Calculated properties

AlAsB2P2 in I-4m2, tetragonal by mBJ => calculated smallest direct gap 1.365 eV
beta-lithium nitride, uniaxial [1-100] strain of +3% by PBE+D4 => volume 8.6 Å³/atom [measured: unstrained Li3N (P6/mmm): volume = 11.36 Å³/atom (diffraction)]
K in Im-3m by PBE+D3(BJ) => density of states within about 0.2 eV of the Fermi level 0.726 states/eV per atom, mean Fermi velocity 8.380 10⁵ m/s, Drude plasma energy (mean over directions) 4.286 eV, resistivity times mean free path, ρλ (mean over directions) 21.27 10⁻¹⁶ Ω m² [measured: plasma energy = 3.84 eV (300 K, extrapolated from infrared, Drude fit from infrared)]
wurtzite boron phosphide by GW (G₀W₀@PBE) => calculated band gap 1.65 eV [measured: BP (F-43m): band gap = 2.1 eV]
CsCl-type InRh by PET-OMAD-S (machine-learned potential) => volume 16.2 Å³/atom [measured: volume = 16.32 Å³/atom (diffraction)]
GaN2Y in P-4m2, tetragonal, under biaxial strain of -3% in the (001) plane by PBE => calculated band gap 0.52 eV
C2SiTi in P-4m2, tetragonal by PBE (remark: doubtful: it includes the strain energy of another functional's geometry) => formation energy -0.07 eV/atom
NiRuSi2Zr in I-4m2, tetragonal by PBEsol => bulk modulus 197 GPa
hcp silver in P63/mmc, hexagonal, uniaxial [1-100] strain of +2% by SCC-DFTB (tight binding) => lowest optical phonon at the zone centre (negative if imaginary) 38.57 cm⁻¹
HfInPd2 in Fm-3m, cubic by LDA => lowest optical phonon at the zone centre (negative if imaginary) 94.68 cm⁻¹
Ti2InN in P63/mmc by PBE => density of states within about 0.2 eV of the Fermi level 0.568 states/eV per atom
AuGeSc in P63mc, hexagonal by PBEsol => Drude plasma energy (mean over directions) 1.523 eV, Drude plasma energy (in the basal plane) 1.672 eV, Drude plasma energy (along c) 1.170 eV, resistivity times mean free path, ρλ (mean over directions) 74.49 10⁻¹⁶ Ω m², resistivity times mean free path, ρλ (in the basal plane) 75.27 10⁻¹⁶ Ω m², resistivity times mean free path, ρλ (along c) 73.00 10⁻¹⁶ Ω m²
BGaP2 in P3m1, trigonal by PBEsol (remark: without LO-TO splitting) => highest zone-center phonon 708 cm-1
Ag2AuCd in P-3m1, trigonal by PBEsol (remark: without LO-TO splitting) => highest zone-center phonon 166 cm-1
TiAl3 (titanium trialuminide) in Cmmm, orthorhombic, using the CuAl3 cell parameters by LDA => calculated band gap 0.00 eV [measured: unstrained TiAl3 (phase not stated): band gap = 0 eV (metallic, no gap)]
CdSe in P63/mmc by PBEsol => density of states within about 0.2 eV of the Fermi level 0.028 states/eV per atom, energy relative to the wurtzite structure 121.7 meV/atom
B1 thallium chloride by PET-OMAD-S (machine-learned potential) (remark: without LO-TO splitting) => highest zone-center phonon 79 cm-1 [measured: TlCl (Pm-3m): zone-centre TO phonon = 63 cm⁻¹ (infrared reflectivity oscillator fit)]
rock-salt tantalum carbide in Fm-3m, cubic by r2SCAN => density of states within about 0.4 eV of the Fermi level 0.300 states/eV per atom, Drude plasma energy (mean over directions) 8.435 eV, resistivity times mean free path, ρλ (mean over directions) 7.006 10⁻¹⁶ Ω m² [measured: plasma energy = 7.9 eV (fit to optical phase data)]
C2SiZr in R3m, rhombohedral, uniaxial [0001] strain of +0.75% by PBEsol+SOC => electron effective mass 0.49 m_e
CaAl2Ga2 in P-3m1 by PBEsol => formation energy -0.18 eV/atom
CdCl2-type cadmium bromide, uniaxial [11-20] strain of +3% by LDA (remark: doubtful) => hole mass (harmonic mean over directions) 1.084 m_e
CNbW in R3m, rhombohedral by SevenNet-l3i5 (machine-learned potential) => bulk modulus 208 GPa
CuIrMo2 in Pmm2, orthorhombic by PBE => formation energy -0.05 eV/atom
AlGaN2 in R3m, rhombohedral by HSE06@PBE => calculated smallest direct gap 4.006 eV